Computed values

ZnN6 (C2) was studied in LDA (remark: doubtful: it includes the strain energy of another functional's geometry), where its energy of formation equals 0.11 eV per atom. As measured, ZnN6 (phase not stated) has a formation enthalpy of 52 kcal/mol (298.15 K).
Within r2SCAN, the CoPd2Ni4 (11-20) surface (R3m) (3.9 Å slab) is found to have a net moment of 0.89 μB per atom.
Within PET-MAD-S 1.6 (machine-learned potential), the HfZrTi2N4 (110) surface (P4mm) (8.8 Å slab) is found to have a surface energy of 1.31 J/m².
The W_Ca defect in CaGe2O5 (P-1) (on 1 of 4 sublattice sites) was studied in PBEsol (remark: doubtful: the moment doesn't fit the electron count, so bands are partly filled on this k-mesh), where its calculated widest gap near the Fermi level equals 2.227 eV and its calculated gap between filled and empty levels equals 0.000 eV.
Within PBEsol, the Zr2NbCN2 (001) surface (I4/mmm) (13.7 Å slab) is found to have a density of states within about 0.2 eV of the Fermi level of 0.295 states/eV per atom.
scheelite ZrGeO4 was studied in LDA (remark: doubtful: it includes the strain energy of another functional's geometry), where its energy of formation equals -2.94 eV per atom.
Within MACE-MPA-0 (machine-learned potential), RuRhTe4 (P21/c) (remark: without LO-TO splitting) is found to have a top optical phonon of 218 cm⁻¹.
the CaZnIn4 (110) surface (Cmcm) (8.6 Å slab) was studied in r2SCAN (remark: doubtful), where its density of states within about 0.2 eV of the Fermi level equals 0.365 states/eV per atom.
Within HSEsol, the Ti2Nb3N5 (010) surface (C2/m) (6.5 Å slab) is found to have a calculated band gap of 0.00 eV.
Within optPBE-vdW, Hf2TiN2 (C2/m) is found to have a density of states within about 0.4 eV of the Fermi level of 0.464 states/eV per atom.
A neutral Mn-on-Zn antisite in ZnMn3O7 (R-3) (44-atom cell) was studied in PBEsol (remark: not the ground state), where its calculated gap between filled and empty levels equals 0.286 eV.
Within PBEsol, the Al_Ge defect (site 2 of 6) in Sn3Ge6Si (Cm) (on 1 of 18 sublattice sites) is found to have a substitution energy of 0.20 eV.
Within PBEsol, the Si_i^0 defect in WTi2SiC4 (Pm) (32 atoms per supercell, pure elements as reference) is found to have a defect formation energy of 0.40 eV.
the ScZrSi (100) surface (P4/nmm) (12.0 Å slab) was studied in r2SCAN+rVV10, where its density of states within about 0.2 eV of the Fermi level equals 0.873 states/eV per atom.
the Cu2SiSe3 (010) surface (Cc) (5.8 Å slab) was studied in r2SCAN, where its surface energy equals 0.31 J/m².
The (010) surface of InGa4As5 (Cm) (8.1 Å film) was studied in PBEsol, where its ionization potential equals 4.96 eV.
The Nb_Rh^0 defect in NbRhSi (Pnma) (24-atom simulation cell) was studied in TM, where its density of states within about 0.4 eV of the Fermi level equals 0.511 states/eV per atom.
VPd5As (P4/mmm) was studied in PBEsol+DMFT, where its largest lasting moment of a d shell in the paramagnet equals 2.336 μB and its largest instantaneous moment of a d shell equals 2.742 μB.
Within HSE06, the Ti5WCo4 (101) surface (P4/mmm) (11.8 Å slab) is found to have a density of states within about 0.2 eV of the Fermi level of 0.735 states/eV per atom.
The As_O defect in Ca3SiO (Imma) (on 1 of 6 sublattice sites) was studied in HSE06, where its calculated widest gap near the Fermi level equals 0.770 eV and its calculated gap between filled and empty levels equals 0.000 eV. Experimentally, undoped Ca3SiO (Imma) has a band gap of 0.87 eV (powder, diffuse reflectance).
Within PET-OMAD-S (machine-learned potential), Ge-III is found to have a volume of 20.2 Å³ per atom. As measured, it has a volume of 20.45 Å³/atom (diffraction).
The Zn_V^0 defect (7-fold site) in ZnV2O6 (Amm2) (36-atom simulation cell) was studied in HSE06, where its calculated gap between filled and empty levels equals 1.105 eV, its net spin moment of the cell equals 3 μB and its largest spin moment on one atom equals 1.689 μB.
Within PBEsol, In3Ga2PAs4 (Cm) is found to have a shear modulus (Hill average) of 32.87 GPa, a Young's modulus (Hill average) of 83.84 GPa, a Poisson's ratio (Hill average) of 0.275, a Vickers hardness (empirical estimate) of 4.963 GPa, a longitudinal speed of sound in a polycrystal of 4.454 km/s and a transverse speed of sound in a polycrystal of 2.479 km/s.
The V_Ge^0 defect (next to 2 Co, 2 Ge, 2 Ni and 5 Si) in Co2Ni2Si3Ge5 (Cm) (36-atom simulation cell) was studied in HSE06, where its density of states within about 0.4 eV of the Fermi level equals 0.230 states/eV per atom.
Within LDA, the NiSbTe (001) surface (P213) (12.5 Å slab) is found to have a density of states within about 0.2 eV of the Fermi level of 0.513 states/eV per atom.
Within PET-OMAD-S (machine-learned potential), the V_Au^0 defect (next to 10 Au and 2 Pt) in PtAu7 (Fm-3m) (32-atom host supercell, Au-rich regime) is found to have a defect formation energy of 0.73 eV.
The Sn_As defect in Zn2Si2P3As (C2) (on 1 of 4 sublattice sites) was studied in PBEsol, where its substitution energy equals 1.68 eV.
Ba2Ag3GaAl4 (P-4m2) was studied in HISS, where its bulk modulus equals 54 GPa.
The Ti_Cr defect in a sheet of CrI3 (on 1 of 8 sublattice sites) was studied in mBEEF, where its net spin moment of the cell equals 22 μB and its largest spin moment on one atom equals 3.261 μB.
Hf4C2AsTe (P-6m2) was studied in OFR2, where its density of states within about 0.4 eV of the Fermi level equals 0.315 states/eV per atom.
Within HSEsol, Ti7NbMo2Ni2 (I4mm) is found to have a density of states within about 0.4 eV of the Fermi level of 0.914 states/eV per atom and an energy of mixing from Ti4MoNi and Nb4MoNi in the P4/mmm structure of 7.383 meV/atom.
The S_P defect (site 4 of 6) in Ga7P6As (Cm) (on 1 of 12 sublattice sites) was studied in WC (remark: doubtful: it includes the strain energy of another functional's geometry), where its substitution energy equals 0.41 eV.